Formula	Symmetry	Case	Theory	Remark	E_f [eV per atom]	measured
YSc2In2N5	Imm2, No. 44	-	PW91	doubtful: it includes the strain energy of another functional's geometry	-0.98	-
CoPt2Cu	Pmmm	-	r2SCAN	doubtful: it includes the strain energy of another functional's geometry	-0.17	-
Ge2Bi2Te5	Cm	-	PET-OMAD-S (machine-learned potential)	-	-0.11	Ge2Bi2Te5 (P-3m1): formation enthalpy -210 kJ/mol, or -0.2418 eV/atom (powder, 298 K, EMF of concentration cells)
NaLiCO3	C2/m	-	r2SCAN	-	-1.86	-
ordered Si1.5Ge0.5N2O	P1, No. 1	-	RPBE	doubtful: it includes the strain energy of another functional's geometry	-1.15	-
ordered Cd0.25Zn0.75O	Pm, No. 6	-	PBEsol	-	-1.35	-
Cu2InGaO4	Pnnm	-	SevenNet-l3i5+D3(BJ) (machine-learned potential)	-	-1.22	-
HfNi4P2	P42/mnm, No. 136	-	r2SCAN	-	-0.81	-
TaW	P2/m	-	SevenNet-0 (machine-learned potential)	-	-0.16	-
PtCdAl4	R-3m, No. 166	-	PBEsol	-	-0.35	-
ordered PbPtS1.5Se2.5	-	atomically thin sheet	PET-OMat-S (machine-learned potential)	-	-0.22	-
SiGeN2O	P21, No. 4	-	RPBE	doubtful: it includes the strain energy of another functional's geometry	-0.86	-
SnS	Pnma, No. 62	-	SCAN	doubtful: it relaxed to a cell whose proportions differ from the given one's by over 8%	-0.48	formation enthalpy -100 kJ/mol (298 K)
Ag5NiSn2	Pmm2, No. 25	-	LDA	-	0.00	-
Hf2ZrCN2	I4/mmm	-	PBEsol	doubtful: it includes the strain energy of another functional's geometry	-1.82	-
ordered Hf0.5Zr0.5SnSe4	-	atomically thin sheet	PET-MAD-S 1.6+D3(BJ) (machine-learned potential)	-	-0.88	-
CGeSi4	Imm2, No. 44	-	rev-vdW-DF2	doubtful: it includes the strain energy of another functional's geometry	0.25	-
CdBi2O6	Pmn21, No. 31	-	r2SCAN	-	-0.92	-
hexagonal GaP	-	-	r2SCAN	-	-0.52	GaP (F-43m): formation enthalpy -103.2 kJ/mol, or -0.5348 eV/atom (298 K, tin solution calorimetry)
RuAl2	I4/mmm, No. 139	-	PET-OMAD-S (machine-learned potential)	-	-0.66	-
r-BN	R3m	-	MS2	doubtful: it includes the strain energy of another functional's geometry	-1.31	formation enthalpy -247.6 kJ/mol (r-BN (rhombohedral), 298 K, derived from measured w-BN to r-BN transformation enthalpy, transformation enthalpy calorimetry)
ordered Hf0.5Zr0.5SeTe	P2/m, No. 10	atomically thin sheet, thickness 1 layer	r2SCAN	doubtful: it includes the strain energy of another functional's geometry	-1.26	-
InTe	P63/mmc, No. 194	atomically thin sheet, thickness 1 layer	r2SCAN+rVV10	-	-0.38	-
ordered Hf0.5Zr0.5WN2O2	P1, No. 1	-	LDA	doubtful: it includes the strain energy of another functional's geometry	-2.12	-